Computed values

L10 NiPd was studied in RPBE, where its atomic volume equals 13.6 A^3/atom.

Within PBE+D3(BJ), Sn3Ge (space group P3m1) is found to have an atomic volume of 32.5 A^3/atom.

Within PET-OMAD-S (machine-learned potential), LiCuO (space group I4/mmm) is found to have an atomic volume of 11.1 A^3/atom. In the lab, it shows a volume of 11.50 Å³/atom (diffraction).

ErRuNiSi2 (space group I-4m2) was studied in MACE-MPA-0 (machine-learned potential), where its atomic volume equals 15.7 A^3/atom.